Calculated properties

| crystal | space group | system | method | remark | result | experiment |
|---|---|---|---|---|---|---|
| PdO$_2$ | P6$_3$mc, no. 186 | biaxial ε$_∥$ = +0.5%, (0001) plane | rev-vdW-DF2 | - | cell volume per atom 11.6 Å³/atom | - |
| IrGe$_2$ | Pnnm, no. 58 | - | vdW-DF-cx | - | calculated band gap E$_g$ 0.00 eV | - |
| TaSe$_2$ | P$\bar{6}$m2, no. 187 | biaxial ε$_∥$ = -3%, (0001) plane | rVV10 | - | cell volume per atom 21.7 Å³/atom | unstrained TaSe2 (P63/mmc): volume 21.67 Å³/atom (diffraction) |
| Cu3Rh2Pt | P3m1 | - | r²SCAN | - | electronic density of states near the Fermi level (within about 0.2 eV) 1.147 states/eV per atom; directionally averaged bare plasma frequency 5.815 eV; Drude plasma frequency for light polarized in the basal plane 6.388 eV; Drude ħω_p (c-axis component) 4.453 eV; ρ$_{0λ}$ averaged over transport directions 6.720 10⁻¹⁶ Ω m²; ρ$_{0λ}$ within the basal plane 5.694 10⁻¹⁶ Ω m² | - |
| KH$_4$WNS$_4$ | I$\bar{4}$, no. 82 | - | rVV10 | - | elastic stiffness c33 30.01 GPa; elastic stiffness c44 2.18 GPa; isotropic Poisson ratio (VRH) 0.402 | - |
| YCuSi | P4/nmm, no. 129 | - | r²SCAN | - | cell volume per atom 18.3 Å³/atom | YCuSi (P63/mmc): volume 18.49 Å³/atom (diffraction) |
| Hf$_2$TiS$_4$Se$_2$ | Cm, no. 8 | - | r2SCAN+D3(BJ) | - | ΔE$_f$ -1.67 eV/atom | - |
| HgSnGaF6 | P3 | - | rVV10 | - | softest optical mode frequency at q = 0 (negative if unstable) 61.96 1/cm | - |
| In3BSbAs3 | R3m | - | optB86b-vdW | doubtful: it includes the strain energy of another functional's geometry | ΔE$_f$ 0.06 eV/atom | - |
| SbInSe$_3$ | R3c, no. 161 | - | PBEsol | - | ΔE$_f$ -0.32 eV/atom | - |
| Sc$_3$IrRh$_2$Ga$_3$ | P$\bar{6}$2m, no. 189 | - | PBEsol | - | bulk resistivity at room temperature 37.9 uOhm cm | - |
| WMoPt$_2$ | Pmmm, no. 47 | - | PBEsol | - | isotropic Poisson ratio (VRH) 0.280; polycrystalline P-wave velocity 5.345 km/s; v$_t$ (polycrystal) 2.953 km/s; Debye temperature derived from elastic moduli 397.2 K | - |
| LaIrSiO | P4/nmm, no. 129 | - | r²SCAN | - | mass density 9.424 g cm⁻³; average nearest-neighbor distance ⟨d$_{NN}$⟩ 2.086 angstrom; unit-cell parameter a 4.057 angstrom; c-axis length 8.035 angstrom; mean first-shell distance at the O site 1.744 angstrom | - |
| BeAu$_2$GeO$_4$ | I$\bar{4}$, no. 82 | - | r²SCAN | - | mass density 9.330 g cm⁻³; average nearest-neighbor distance ⟨d$_{NN}$⟩ 1.851 angstrom; unit-cell parameter a 4.944 angstrom; c-axis length 7.856 angstrom; mean interatomic distance between gold and its 4 nearest neighbouring atoms 2.428 angstrom | - |
| Al3GaC2O2 | Fmm2 | +1.6% uniaxial strain along [010] | HSE06 | - | cell volume per atom 11.4 Å³/atom | - |
| MnCoSi$_4$ | P4/mmm, no. 123 | at the lattice parameters of MnOsSi$_4$ | MACE-MPA-0 (machine-learned potential) | - | softest optical mode frequency at q = 0 (negative if unstable) 93.63 1/cm | - |
| Pb3Ge4 | R-3m | on the lattice of Sn3Ge4 | r²SCAN | - | average nearest-neighbor distance ⟨d$_{NN}$⟩ 2.541 angstrom; average distance from the Pb site to its 4 nearest neighbors 2.689 angstrom | - |
| In$_4$Ga$_2$P$_3$As$_3$ | P3m1, no. 156 | at p = 2 GPa | r²SCAN | - | calculated band gap E$_g$ 0.52 eV | - |
| Ac$_4$SeS$_3$Te$_2$ | Cm, no. 8 | - | r²SCAN | - | hole effective mass m$_h$* harmonically averaged over directions 0.530 mₑ; mixing enthalpy with respect to P$\bar{3}$m1 Ac$_2$S$_2$Te and P$\bar{3}$m1 Ac$_2$Se$_2$Te 5.853 meV per atom | - |
| In$_2$GaP$_2$As | I$\bar{4}$m2, no. 119 | biaxial ε$_∥$ = -1.5%, (001) plane | PET-MAD-S 1.6+D3(BJ) (machine-learned potential) | - | strain energy per atom 3.297 meV per atom; average in-plane stress (tensile positive) -1.480 GPa | - |
| Cs$_2$KRbAu$_2$P$_2$ | Pm, no. 6 | - | HSE06 | - | softest optical mode frequency at q = 0 (negative if unstable) 26.56 1/cm | - |
| L12 CrPt$_3$ | Pm$\bar{3}$m, no. 221 | biaxial ε$_∥$ = +0.75%, (001) plane | PBEsol+DMFT | - | calculated band gap E$_g$ 0.00 eV | - |
| VFeO3 | R3c | - | r2SCAN+rVV10 | - | electronic density of states near the Fermi level (within about 0.4 eV) 0.700 states/eV per atom; spin polarization near the Fermi level 16.26 %; maximum site-projected spin moment 3.789 Bohr magnetons; mixing enthalpy with respect to R$\bar{3}$c Fe$_2$O$_3$ and R$\bar{3}$c V$_2$O$_3$ 4.450 meV per atom | - |
| Be$_3$MgSeTe$_3$ | R3m, no. 160 | -1.6% uniaxial deformation along [0001] | GFN1-xTB (tight binding) | - | strain energy per atom 2.831 meV per atom; σ (uniaxial, tension positive) -2.611 GPa | - |